First-principles data

We ran PBE0 on defect chalcopyrite HgIn2Te4 and found that its lattice constant a is 6.350 Å and its lattice constant c is 12.540 Å. Measurements on HgIn2Te4 (I-4) find a = 6.186, c = 12.37 Å (defect chalcopyrite (uncertain), 298 K).
We ran vdW-DF2 on szomolnokite (FeSO4·H2O) in C2/c and found that its lattice constant a is 7.213 Å, its lattice constant b is 7.704 Å, its lattice constant c is 7.791 Å and its cell angle β is 115.99 degrees. In the lab, FeSO4·H2O (C2/c) shows a = 7.086, b = 7.554, c = 7.78 Å (monoclinic kieserite type (alpha), single crystal, 293 K, C2/c setting, single-crystal XRD, on the paper's own axes).
We ran PBE0 on LiSrBO3 in P2_1/c and found that its lattice constant a is 6.587 Å, its lattice constant b is 6.640 Å, its lattice constant c is 7.787 Å and its cell angle β is 123.70 degrees. In experiments on LiSrBO3 (P21/c), a = 6.476, b = 6.684 Å (diffraction, on the paper's own axes).
We ran vdW-DF-cx on LaTi2Al20 in Fd-3m and found that its lattice constant a is 14.692 Å. As measured, LaTi2Al20 (Fd-3m) has a = 14.771 Å (298 K, diffraction).
When KZn4(BO3)3 in P2/c is calculated with GGA-PBEsol, the lattice constant a is 6.931 Å, the lattice constant b is 4.994 Å, the lattice constant c is 12.533 Å and the cell angle β is 93.46 degrees.
We ran MS2 on thallium tetrathiophosphate in Pnma and found that its lattice constant a is 8.883 Å, its lattice constant b is 10.804 Å and its lattice constant c is 9.070 Å. Measurements on it find a = 8.733, b = 10.849, c = 8.959 Å (diffraction, on the paper's own axes).
We ran r2SCAN+D4 on CsYTe3O8 in R-3 and found that its lattice constant a is 7.306 Å and its lattice constant c is 28.960 Å. Experiment gives it a = 7.377, c = 28.933 Å (298 K, diffraction).
When hcp magnesium metal in P6_3/mmc is calculated with OFR2, the lattice constant a is 3.142 Å and the lattice constant c is 5.150 Å. In the lab, it shows a = 3.209, c = 5.209 Å (hcp).
We ran rev-vdW-DF2 on Pd2Al in Pnma and found that its lattice constant a is 5.446 Å, its lattice constant b is 4.074 Å and its lattice constant c is 7.824 Å.
When LaIr3 in R-3m is calculated with LAK, the lattice constant a is 5.457 Å and the lattice constant c is 26.802 Å. Measurements on LaIr3 (R-3m) find a = 5.32, c = 26.34 Å (rhombohedral PuNi3 type, hexagonal setting, diffraction).
We ran BEEF-vdW on HgF in I4/mmm and found that its lattice constant a is 4.026 Å and its lattice constant c is 10.955 Å. Measurements on it find a = 3.66, c = 10.9 Å (calomel type (D3_1)).
We ran rVV10 on Bi12TiO20 in I23 and found that its lattice constant a is 10.313 Å. In the lab, it shows a = 10.176 Å (γ, bcc sillenite).